First-principles data

compound & symmetry & system & method & remark & result & lab value \\
\hline
ordered GaTe$_{0.5}$Se$_{0.5}$ & #156 & substitutional antimony on the selenium site (site 3 of 4), 1 in every 12 substituted & PBE+D3(BJ) & - & a-axis length 3.954 Å; unit-cell edge length c 32.24 Å; average of the 3 shortest interatomic distances from the doping site 2.625 Å; atomic volume change ΔΩ/Ω$_0$ 0.061 % & - \\
CdCl$_2$ & #166 & two-dimensional crystal, 3 ML & r2SCAN meta-GGA & - & calculated bandgap 4.3 eV & bulk CdCl2 (R-3m): band gap = 6.4 eV (single crystal, near-normal-incidence reflectance) \\
ordered W$_{0.25}$Mo$_{0.75}$N(11$\bar{2}$0) slab & #187 & 4.3 Å slab & DFT (PBEsol) & - & γ$_{surf}$ 2.8 J m⁻² & - \\
PtPdCd2 & C2/m & neutral Cd vacancy, 36-atom cell & DFT (PBE) & - & average outward displacement of the defect's nearest neighbors -0.075 Å; max. displacement of host atoms 0.154 Å & - \\
NbTa3Se8 & C2/m & - & PET-OMat-S (machine-learned potential) & - & Hill shear modulus 52.88 GPa; Young's modulus E in the Hill approximation 124.6 GPa; Γ-point frequency of the computational cell's topmost phonon branch 256.6 cm^-1; polycrystalline Poisson's ratio ν (Hill average) 0.178; polycrystalline longitudinal sound velocity 4.188 km s⁻¹; S-wave velocity of the polycrystalline material 2.620 km s⁻¹ & - \\
Hf$_2$Zr$_2$SnS$_{10}$ & #164 & neutral zirconium-on-hafnium antisite, 45-atom host supercell, chemical potentials taken from the elemental phases & PET-OMat-S+D3(BJ) (machine-learned potential) & - & E$_{form}$ 0.1 eV & - \\
YIr2Si2 & I4/mmm & (100) surface, 12.0 Å film & DFT (PBE) & doubtful: it includes the strain energy of another functional's geometry & γ$_{surf}$ 2.1 J m⁻² & - \\
TiNbO4 & I-4m2 & (100) surface, 5.9 Å film & DFT (PBEsol) & - & average nearest-neighbor distance ⟨d$_{NN}$⟩ 1.894 Å; slab thickness between the outermost nuclei 4.732 Å; shortest interatomic distance 1.794 Å & - \\
BN & #187 & two-dimensional crystal, 4 ML & r2SCAN meta-GGA & - & calculated smallest direct gap 5.051 eV & BN (hexagonal (layered), P63/mmc): smallest direct gap = 6.42 eV (film, 300 K, photocurrent excitation spectroscopy) \\
monoclinic Cr$_5$Te$_8$ & #12 & - & DFT (PBEsol) & - & D(E) averaged from about 0.4 eV below to about 0.4 eV above E$_F$ 0.419 states/eV per atom; spin polarisation near the Fermi level 61.16 %; largest single-site spin moment (m$_{max}$) 2.901 μ_B & - \\
Li$_5$TiNAs$_2$ & #123 & - & DFT-LDA & - & D(E) averaged from about 0.4 eV below to about 0.4 eV above E$_F$ 0.186 states/eV per atom & - \\
ScSi$_2$TaO$_8$ & #119 & substitutional aluminum on the silicon site (site 1 of 2), doped with 25% aluminum & HSEsol & - & calculated largest energy gap near the Fermi level 4.205 eV; calculated ε(lowest unoccupied) − ε(highest occupied) 0.389 eV; net spin magnetic moment per cell 0.998 μ_B; largest single-site spin moment (m$_{max}$) 0.192 μ_B & - \\
rock-salt HfN(001) slab & - & 4.5 Å slab & r²SCAN+D3(BJ)-ATM & - & calculated bandgap 0.0 eV & bulk HfN (Fm-3m): band gap = 0 eV (a metal, no gap) \\
L12 HfAl$_3$(111) slab & - & 7.0 Å slab & r2SCAN meta-GGA & doubtful: it includes the strain energy of another functional's geometry & γ$_{surf}$ 1.2 J m⁻² & - \\
TiO$_2$-B(001) slab & - & 6.3 Å slab & DFT (PBE) & doubtful: it includes the strain energy of another functional's geometry & γ$_{surf}$ 0.4 J m⁻² & TiO2 (rutile, P42/mnm): mean surface energy = 2.2 J/m² (calorimetry) \\
Y$_2$InCu & #123 & - & rVV10 & - & D(E) averaged from about 0.4 eV below to about 0.4 eV above E$_F$ 0.887 states/eV per atom; Hill shear modulus 30.17 GPa; Young's modulus E in the Hill approximation 78.35 GPa; mixing energy relative to YCu and YIn in the Pm$\bar{3}$m structure 65.26 meV atom⁻¹; polycrystalline Poisson's ratio ν (Hill average) 0.298; polycrystalline longitudinal sound velocity 4.169 km s⁻¹ & - \\
AlB$_4$As$_5$(11$\bar{2}$0) slab & #160 & 5.3 Å slab & PET-OMat-S (machine-learned potential) & - & γ$_{surf}$ 1.0 J m⁻² & - \\
Sc$_2$AlN$_3$ & #71 & - & r²SCAN+D3(BJ) & - & Hill shear modulus 169.4 GPa; Young's modulus E in the Hill approximation 408.2 GPa; polycrystalline Poisson's ratio ν (Hill average) 0.205; polycrystalline longitudinal sound velocity 10.34 km s⁻¹; S-wave velocity of the polycrystalline material 6.298 km s⁻¹; Debye temperature from elastic wave velocities 952.0 K & - \\
In$_4$P$_3$N & #215 & neutral missing nitrogen atom, 32-atom host supercell, chemical potentials taken from the elemental phases & DFT (PBEsol) & doubtful: it includes the strain energy of another functional's geometry & E$_{form}$ 1.4 eV & - \\
BaSrHfSnO6 & I-4 & - & DFT (PBEsol) & - & ρ 7.432 g/cm3; average nearest-neighbor distance ⟨d$_{NN}$⟩ 2.193 Å; a-axis length 5.781 Å; unit-cell edge length c 8.265 Å; average distance from Sr to its 8 nearest neighbors 2.772 Å; average distance from Ba to its 8 nearest neighbors 2.830 Å & - \\
TiGe2O6 & C2 & - & r2SCAN meta-GGA & doubtful: it includes the strain energy of another functional's geometry & ΔH$_f$ -2.3 eV/atom & - \\
ordered Ge$_{0.25}$Si$_{0.75}$O$_2$ & #81 & neutral missing silicon atom (site 1 of 2), 24-atom host supercell, chemical potentials taken from the elemental phases & DFT (PBEsol) & - & E$_{form}$ 15.6 eV & - \\
CdHgTe2 & R3m & (11-20) surface, 9.4 Å film & rSCAN & - & IP 5.4 eV & - \\
WCr$_2$P$_3$ & #187 & substitutional iron on the chromium site, 1 in every 8 substituted & r²SCAN+rVV10 & doubtful & substitutional energy 0.4 eV & - \\